DFT results

Cs2NbI6 in Fm-3m, no. 225, (110) in-plane biaxial strain of -1.2% by r2SCAN => density 4.772 g/cm³, mean distance to the nearest neighbour 3.087 Å, shortest distance from Cs to its first shell of neighbours 4.072 Å, longest distance from Cs to its first shell of neighbours 4.158 Å, strain normal to the (110) plane 0.895 %
Ba2YNbO6 in Fm-3m, +1% uniaxial strain along [111] by PBEsol (remark: without LO-TO splitting) => top optical phonon 801 cm-1; vs observed: unstrained Ba2YNbO6 (Fm-3m): highest zone-centre phonon = 806 cm⁻¹ (powder, Raman)
MnGe2SeTe2 in Immm, no. 71 by r2SCAN (remark: not the ground state) => energy of formation -0.22 eV/atom
Sr2CrTaO6 in P4/mbm, no. 127, FM state by r2SCAN => volume 12.3 Å³/atom
Sc2InSbO6 in R3, no. 146 by WC => volume 12.7 Å³/atom
Y3Sc3RhPbSi in P-6, no. 174, -3.6% biaxial strain parallel to (0001), zero out-of-plane strain by PET-MAD-S 1.6 (machine-learned potential) => energy relative to the unstrained cell 31.16 meV/atom, mean in-plane stress, positive in tension -6.304 GPa
Co8Ag in I4/mmm by mBEEF => net moment 1.57 μB/atom
Cs2AgBiCl6 in P4/mmm, no. 123, P4/mmm-ordered, unlike-pair fraction 33% by PBEsol => density 4.225 g/cm³, mean distance to the nearest neighbour 2.829 Å
TaW2Mo3Co7 in R3m, no. 160 by PET-OMat-S (machine-learned potential) (remark: without LO-TO splitting) => top optical phonon 366 cm-1
SrPb2Se3 in Immm by revTPSS => energy of formation -1.10 eV/atom
Al2TaPO8 in Cmmm, no. 65, at p = 6 GPa by r2SCAN => hole mass (harmonic mean over directions) 1.797 m_e
Hf2ZrCr3N6 in P-62m, no. 189 by MS-B86bl => volume 10.1 Å³/atom
Ti4CrAlN2 in P-6m2 by PBEsol => density 4.948 g/cm³, mean distance to the nearest neighbour 2.234 Å, lattice constant a 2.935 Å, lattice constant c 13.43 Å, mean distance from the Ti site to its 3 nearest neighbours 2.063 Å
SmFeSn in P4/nmm, no. 129 by PBEsol+U => density of states within about 0.2 eV of the Fermi level 1.139 states/eV per atom, spin polarisation near the Fermi level -28.62 %, largest spin moment on one atom 5.705 μB
Zr4Fe2Pt2SbAs3 in C2, -1.5% biaxial strain in the (100) plane by PET-MAD-S 1.6 (machine-learned potential) => volume 18.4 Å³/atom
Nb5TaC3N3 in P3m1, no. 156 by PET-OMat-S (machine-learned potential) => elastic constant C44 130.6 GPa, Poisson's ratio (Hill average) 0.264, longitudinal speed of sound in a polycrystal 7.592 km/s, transverse speed of sound in a polycrystal 4.298 km/s, elastic Debye temperature 632.2 K
La2Y2In2O in I4/mmm, no. 139 by PBEsol+SOC => computed band gap 0.00 eV
CdHgSe2 in I-42d by PBEsol => lattice constant a 6.115 Å, lattice constant c 12.25 Å, density 6.829 g/cm³, mean distance to the nearest neighbour 2.644 Å
NaInSe2 in R-3m, no. 166, constrained to the NaInS2 lattice by HSE06@PBE => computed smallest direct gap 2.178 eV
Pb4Sn2STe5 in P3m1, no. 156 by TASK => hole mass (harmonic mean over directions) 0.113 m_e
VCr in Imma, no. 74 by BLYP (remark: doubtful: it includes the strain energy of another functional's geometry) => energy of formation -0.05 eV/atom
ordered Ta0.5Nb0.5S2 in P-3m1, no. 164, (0001) in-plane biaxial strain of -1% by SCAN+rVV10 => computed band gap 0.00 eV
LuCdSn2 in P4/nmm, no. 129 by r2SCAN+rVV10+SOC (remark: doubtful: it includes the strain energy of another functional's geometry) => energy of formation -0.42 eV/atom
Be2Si2P3Sb in C2, no. 5 by SCAN+rVV10 => hole mass (harmonic mean over directions) 0.296 m_e
KSeO4 in P-1, +0.75% uniaxial strain along [100] by HSE06 => computed band gap 5.70 eV
LiIrSn2 in Cmcm, no. 63 by r2SCAN => reflectance at 589 nm 49.60 %, refractive index at 589 nm 2.296, extinction coefficient at 589 nm 2.713, refractive index at 193 nm 1.593, extinction coefficient at 193 nm 2.026
Sc4Mn2Fe2Si3Ge in Pm, no. 6, (010) in-plane biaxial strain of -3% by r2SCAN => volume 15.8 Å³/atom
NbFe3 in Pm-3m, no. 221, constrained to the VFe3 lattice by MS-B86bl => density of states within about 0.2 eV of the Fermi level 0.591 states/eV per atom, mean Fermi velocity 4.573 10⁵ m/s, spin polarisation near the Fermi level -39.07 %, largest spin moment on one atom 0.966 μB
cubic antiperovskite Ca3GeO in Pm-3m, at 2 GPa by r2SCAN => onset of strong absorption (10 per μm) 1.107 eV, reflectance at 589 nm 33.98 %, refractive index at 589 nm 3.269, extinction coefficient at 589 nm 1.257, refractive index at 193 nm 1.093, extinction coefficient at 193 nm 1.516
Li10SiP2Se12 in P42mc, +1% uniaxial strain along [100] by PBEsol => volume 21.7 Å³/atom
Au6In2SnSb in P-6m2 by r2SCAN => density 12.46 g/cm³, mean distance to the nearest neighbour 2.742 Å, lattice constant a 4.743 Å, lattice constant c 11.30 Å, mean distance from the Au site to its 11 nearest neighbours 3.014 Å
B2Al5As4Bi3 in R3m, no. 160 by HSE06 => computed band gap 0.00 eV